Computed values

ordered OsAs<sub>0.5</sub>P<sub>1.5</sub>(101) (Pm) / r2SCAN+rVV10 (remark: may be polar) / surface energy γ: 2.11 J/m²
rocksalt AgCl / HSE06 / calculated band-gap energy: 2.40 eV [expt.: band gap 3.0 eV]
half-Heusler ZrNiGe (F-43m), (100) surface, no spin / r2SCAN+rVV10 / surface energy γ: 2.38 J/m²
In<sub>2</sub>NaKTe<sub>4</sub> (P4/mcc) / r2SCAN+rVV10 / atomic volume: 32.3 Å³ per atom
Cu<sub>3</sub>AgBa<sub>4</sub>S<sub>4</sub>F<sub>4</sub> (P-42m) / HSE06 / calculated band-gap energy: 2.81 eV
Zr<sub>3</sub>ScO (Pm-3m) / r2SCAN / rigidity modulus: 61 GPa / Young's modulus E: 158 GPa
Ga3AsSe3 (Cm) / r2SCAN+rVV10 / E<sub>form</sub>: -0.61 eV/atom
Hf<sub>3</sub>CuNa<sub>5</sub>Te<sub>3</sub>O<sub>18</sub> (P-1) / r2SCAN / mass density: 5.74 g/cm3 / decomposition energy ΔE<sub>d</sub> (compound minus competing phases): 64 meV per atom / E<sub>coh</sub>: 5.00 eV/atom
Mo<sub>2</sub>LaSi<sub>2</sub>C(001) (P4/mmm) / r2SCAN (remark: on (001), with the saddle 0.17 eV below the gas) / dissociative adsorption barrier of gas-phase H<sub>2</sub> (r2SCAN): 0 eV
SnIn<sub>2</sub>Cd<sub>3</sub>Hf<sub>2</sub> (Pmmm) / r2SCAN / mass density: 10.21 g/cm3 / decomposition energy ΔE<sub>d</sub> (compound minus competing phases): 78 meV per atom / E<sub>coh</sub>: 3.13 eV/atom / N(E<sub>F</sub>): 0.36 per eV per atom
Mo<sub>13</sub>PdS<sub>26</sub> (P-1) / HSE06+D3 / calculated band-gap energy: 1.10 eV
SnHgCu<sub>2</sub>Te<sub>3</sub>Se (Cm) / r2SCAN+rVV10 / mass density: 6.66 g/cm3 / decomposition energy ΔE<sub>d</sub> (compound minus competing phases): 16 meV per atom / E<sub>coh</sub>: 3.03 eV/atom / N(E<sub>F</sub>): 0.03 per eV per atom
AlZnHfGe(010) (Pmmm) / r2SCAN / surface energy γ: 1.09 J/m²
Be<sub>7</sub>Co<sub>4</sub>Ti<sub>3</sub>Si(100) (Immm), without spin polarization / r2SCAN / surface energy γ: 2.61 J/m²
InTlF<sub>4</sub> (P2<sub>1</sub>/m) / r2SCAN+rVV10 / mass density: 6.67 g/cm3 / decomposition energy ΔE<sub>d</sub> (compound minus competing phases): 8 meV per atom / E<sub>coh</sub>: 3.99 eV/atom
stibioclaudetite (SbAsO3) (P21/c) / r2SCAN+D4 / atomic volume: 16.1 Å³ per atom [expt.: volume 16.22 Å³/atom (diffraction)]
Ti3CuAu2 (P21/m) / r2SCAN / E<sub>form</sub>: -0.36 eV/atom
AlSi<sub>2</sub>C<sub>2</sub>N (Cmc2<sub>1</sub>) / DD-RSH-CAM / calculated smallest vertical gap relative to the band gap E<sub>g</sub>, both from DD-RSH-CAM: 0.58 eV
M′-TaNdO<sub>4</sub> / PBEsol / K<sub>0</sub>: 158 GPa
Ag<sub>3</sub>AsSe<sub>4</sub> (I-42m) / HSE06 / calculated band-gap energy: 0.62 eV
Na2AgSbO4 (P2/c) / PBEsol / magnetization M: 0.00 μ_B/atom
MgAl2SiN4 (Pc) / HSE06 / calculated band-gap energy: 5.42 eV
V<sub>5</sub>Cr<sub>2</sub>Al<sub>5</sub>O<sub>18</sub>(110) (P-1) / r2SCAN / surface energy γ: 1.57 J/m²
In2S (R-3m) / r2SCAN+rVV10 / K<sub>0</sub>: 42 GPa